{"formula": "NaI", "sg": "Fm-3m", "xc": "PBE+D3", "bulk modulus [GPa]": 19, "measured": "bulk modulus = 14.91 GPa (rocksalt, 298 K, isothermal, from compiled elastic constants)"}
{"formula": "MgTe2O5", "sg": "Pbcn, orthorhombic", "xc": "BLYP", "volume [Å³ per atom]": 15.9, "measured": "volume = 14.44 Å³/atom (295 K, diffraction)"}
{"formula": "β-FeSe", "sg": "P4/nmm, tetragonal", "xc": "revPBE", "spin moment of Fe [μB]": 2.29}
{"formula": "scacchite (MnCl2)", "sg": "R-3m, rhombohedral", "xc": "r2SCAN+D4", "energy of formation [eV per atom]": -1.67, "measured": "formation enthalpy = -481 kJ/mol (trigonal, 298 K)"}